Calculated properties

According to the RPA on formation and cohesion (on r2SCAN's orbitals), strontium oxide (SrO) in P63/mmc, no. 194 has an E_f (RPA) of -2.93 eV/atom and a RPA atomization energy per atom of 4.92 eV/atom. In the lab, SrO (Fm-3m) shows a formation enthalpy of -592 kJ/mol (298 K, Kubaschewski thermochemical tables) and a cohesive energy of 5.19 eV per atom.
According to r2SCAN, Cr4B in Cmcm, no. 63 has a volume of 11.2 A^3/atom.
According to PBEsol, Hf2Fe2BeSiH2 in C2/m, no. 12 (remark: the magnetic order is undecided) has a max. atomic moment of 0.83 μB, a volume magnetization μ0M of 0.27 T, a magnitude of the spin polarization at the Fermi level of 13 % and an energetic preference for ferromagnetism over the lowest-lying alternative ordering of 1 meV per magnetic atom.
According to r2SCAN+rVV10, Cu5TeS4 in Pc, no. 7 has a mass per unit volume of 5.26 g/cm³, an energy relative to competing phases of 14 meV atom⁻¹, a cohesive energy of 3.78 eV/atom and a density of states at the Fermi energy of 0.65 per eV per atom.
At the r2SCAN level, MgTi5Cr6Ge6(1 2 0) in Amm2, no. 38 shows a surface energy γ of 1.72 J m⁻².
According to the RPA on formation and cohesion (on r2SCAN's orbitals), B2 TiFe has a RPA atomization energy per atom of 4.76 eV/atom.
At the r2SCAN+U+rVV10 level, CuZnVO4 in R3, no. 146 shows a net spin moment of 0.00 μB per atom.
At the r2SCAN+U level, SnV3O9 in Cc, no. 9 (remark: the magnetic order is undecided) shows a net spin moment of 0.08 μB per atom.
At the r2SCAN level, BaW2O7 in P-1, no. 2 shows a computed energy band gap of 2.67 eV.
According to r2SCAN, Er2FeNiC2 in P42/mmc has a spin polarisation of the current along its most favourable direction of 62 %, a maximum altermagnetic splitting ΔE_max of 0.88 eV, an average AM spin splitting of 0.115 eV and an energy by which the lowest altermagnetic ordering is favored over its best non-AM competitor of 5.2 meV per magnetic atom.
According to r2SCAN+rVV10, Mo5P3 in Pm, no. 6 has a volume of 14.3 A^3/atom.
At the r2SCAN+U level, CrWF6 in P21/m, no. 11 shows a computed minimum direct band gap of 2.12 eV.
At the r2SCAN level, Pt8ReO4(PO4)(SO4)6 in P2 shows a computed energy band gap of 0.63 eV.
At the r2SCAN level, B3C10N3 in Cm, no. 8 shows a compression modulus of 138 GPa.
At the HSE06 level, YPdRuO5 in Pbam shows a volume of 11.9 A^3/atom.
At the r2SCAN level, Tl4TiO4 in P21/m, no. 11 shows a net spin moment of 0.00 μB per atom.